First-principles data

Calculations on MgAl₂Se₄ in P-42m, No. 111 with revPBE0 yield a theoretical VBM–CBM gap of 3.8 eV.
Calculations on CdZnSi₂As₄ in I-4, No. 82 (-1% biaxial strain in the (100) plane) with TPSS yield a theoretical VBM–CBM gap of 1.1 eV.
Calculations on MnCo₃ in Pm-3m, No. 221 with HSE06 hybrid DFT yield a theoretical VBM–CBM gap of 0.0 eV.
Calculations on ScZrRuCu in F-43m, No. 216 with HSE06 hybrid DFT yield a theoretical VBM–CBM gap of 0.0 eV.
With evGW0@r2SCAN, we obtain for In₂Ga₂AlSb₅ in Imm2, No. 44 a theoretical VBM–CBM gap of 1.0 eV.
Calculations on Na2YBiTe3Se in Pm with AK13 yield a theoretical VBM–CBM gap of 2.4 eV.
With HSEsol+SOC, we obtain for Rh2CuPb in Fm-3m a theoretical VBM–CBM gap of 0.0 eV.
Calculations on HfAlSe in P4/nmm, No. 129 (on the lattice of HfGaSe) with optB86b-vdW yield a theoretical VBM–CBM gap of 0.0 eV.
With HSE06 hybrid DFT, we obtain for A15 Mo₃Sn in Pm-3n, No. 223 (-3% biaxial strain in the (001) plane, other dimensions held) a theoretical VBM–CBM gap of 0.0 eV.
Calculations on Na2Al2S3Se in C2 with HSE06 hybrid DFT yield a theoretical VBM–CBM gap of 4.4 eV.
With HSE06 hybrid DFT, we obtain for NbTaSnSe₆ in P3m1, No. 156 a theoretical VBM–CBM gap of 0.0 eV.
Calculations on CdZn₂Se₃ in P3m1, No. 156 (at 1.5 GPa) with r2SCANh yield a theoretical VBM–CBM gap of 2.0 eV.
With DFT (PBEsol), we obtain for tetragonal YNbO₄ in I4₁/a, No. 88 (+1.5% uniaxial strain along [001]) a theoretical VBM–CBM gap of 3.9 eV. Measurements on unstrained YNbO4 (C2/c) find a band gap of 4.4 eV (transmittance).
With M06-SX, we obtain for Pb₃Sc₄O₉ in R-3, No. 148 a theoretical VBM–CBM gap of 3.6 eV.
Calculations on In₅AlP₄As₂ in P3m1, No. 156 with HSE12s yield a theoretical VBM–CBM gap of 1.1 eV.
With r2SCAN meta-GGA, we obtain for Pb₃MgS₂Se₂ in R-3m, No. 166 a theoretical VBM–CBM gap of 0.5 eV.
With RS-DDH, we obtain for K₂MgGeSe₄ in I-42m, No. 121 (+2.4% biaxial strain in the (110) plane) a theoretical VBM–CBM gap of 3.4 eV.
With HSE06 hybrid DFT, we obtain for BeZnSe2 in Pmc21 a theoretical VBM–CBM gap of 3.5 eV.
Calculations on CaZrBi₂ in R-3m, No. 166 (+2.4% uniaxial strain along [1-100], other dimensions held) with r2SCAN+SOC yield a theoretical VBM–CBM gap of 0.0 eV.
With r2SCAN meta-GGA, we obtain for TiPtCu in P4/nmm, No. 129 a theoretical VBM–CBM gap of 0.0 eV.
Calculations on B19 NbPt with HISS+SOC yield a theoretical VBM–CBM gap of 0.0 eV. In the lab, NbPt (phase not stated) shows a band gap of 0 eV (a metal, no gap).
With HSE06 hybrid DFT, we obtain for RbK₂NaI₄ in P2/m, No. 10 a theoretical VBM–CBM gap of 4.6 eV.
Calculations on CaMgSeS in Amm2, No. 38 (-3.6% uniaxial strain along [010]) with vdW-DF-cx yield a theoretical VBM–CBM gap of 2.6 eV.
With DFT (PBEsol), we obtain for Ca₂Ag₃La in P4/mmm, No. 123 a theoretical VBM–CBM gap of 0.0 eV.